First-principles data

Q: What does PET-OMAD-S (machine-learned potential) give for GaSc2N3 in P3m1 (remark: without LO-TO splitting)?
A: The highest Γ-point phonon frequency is 663 1/cm.

Task: estimate the PBEsol result for InAg2 in Cmcm (+1.5% biaxial strain in the (001) plane) (remark: doubtful: the k-mesh, or the interpolation on it, may be too coarse; without LO-TO splitting).
Answer: highest Γ-point phonon frequency 167 1/cm

Q: What does SevenNet-l3i5 (machine-learned potential) give for Pd5Hf in Cmmm (on the lattice of Pd5Zn) (remark: without LO-TO splitting)?
A: The highest Γ-point phonon frequency is 216 1/cm.

Task: estimate the r2SCAN result for MnPdLaGe2 in I-4m2 (at 10 GPa) (remark: without LO-TO splitting).
Answer: highest Γ-point phonon frequency 257 1/cm

Q: What does PET-OMat-S (machine-learned potential) give for Gd3MoO6 in R-3 (remark: without LO-TO splitting)?
A: The highest Γ-point phonon frequency is 560 1/cm.

Q: What does PET-OMat-S+D3(BJ) (machine-learned potential) give for SnHfSSe3 in P3m1 (remark: without LO-TO splitting)?
A: The highest Γ-point phonon frequency is 320 1/cm.

Task: estimate the PBEsol result for RhTa in P4/mmm (remark: without LO-TO splitting).
Answer: highest Γ-point phonon frequency 200 1/cm

Task: estimate the PBEsol result for RuW2N3 in Cm (remark: without LO-TO splitting).
Answer: highest Γ-point phonon frequency 720 1/cm

Task: estimate the r2SCAN result for Sn2AsS in R-3m (-2.4% uniaxial strain along [11-20]) (remark: without LO-TO splitting).
Answer: highest Γ-point phonon frequency 164 1/cm

Q: What does r2SCAN give for BiSr2Cl2 in I4/mmm (remark: without LO-TO splitting)?
A: The highest Γ-point phonon frequency is 254 1/cm.

Task: estimate the HSE06 result for HfTi2 in P6/mmm (remark: without LO-TO splitting).
Answer: highest Γ-point phonon frequency 189 1/cm

Task: estimate the rVV10 result for MgO4 in P2/m (remark: without LO-TO splitting).
Answer: highest Γ-point phonon frequency 1448 1/cm

Q: What does HSE06 give for NaO3 in P2_1 (at 5 GPa) (remark: without LO-TO splitting)?
A: The highest Γ-point phonon frequency is 1154 1/cm.

Q: What does r2SCAN+D3(BJ)-ATM give for CuNaSe in Cmcm (at 2 GPa) (remark: without LO-TO splitting)?
A: The highest Γ-point phonon frequency is 320 1/cm.

Q: What does PBEsol give for B2PSb in R3m (remark: without LO-TO splitting)?
A: The highest Γ-point phonon frequency is 777 1/cm.

Task: estimate the PBEsol result for ilmenite SnCdO3 (+1.2% biaxial strain in the (10-10) plane) (remark: without LO-TO splitting).
Answer: highest Γ-point phonon frequency 588 1/cm

Q: What does PBEsol give for Fe9Ge in C2/m (at 5 GPa) (remark: without LO-TO splitting)?
A: The highest Γ-point phonon frequency is 326 1/cm.

Q: What does HSE06 give for Au2Hf in P6/mmm (on the lattice of HfCu2) (remark: without LO-TO splitting)?
A: The highest Γ-point phonon frequency is 266 1/cm.

Q: What does r2SCAN give for LaNi2B2C in I4/mmm (on the lattice of LaIr2B2C) (remark: without LO-TO splitting)?
A: The highest Γ-point phonon frequency is 1126 1/cm.

Q: What does HSE06 give for Sn2ZnCdO6 in R3 (remark: without LO-TO splitting)?
A: The highest Γ-point phonon frequency is 641 1/cm.

Q: What does PBEsol give for SnGe2SiO8 in C2/m (remark: without LO-TO splitting)?
A: The highest Γ-point phonon frequency is 816 1/cm.

Q: What does r2SCAN give for HgSe in R3m (remark: without LO-TO splitting)?
A: The highest Γ-point phonon frequency is 171 1/cm.
Experiment gives HgSe (F-43m) a highest zone-centre phonon of 133 cm⁻¹ (90 K, Raman scattering).

Task: estimate the r2SCAN result for AlWO4 in C2/m (remark: without LO-TO splitting).
Answer: highest Γ-point phonon frequency 897 1/cm

Q: What does MACE-MPA-0+D3(BJ) (machine-learned potential) give for Al2InB2N5 in Imm2 (+3% uniaxial strain along [001], other dimensions held) (remark: without LO-TO splitting)?
A: The highest Γ-point phonon frequency is 869 1/cm.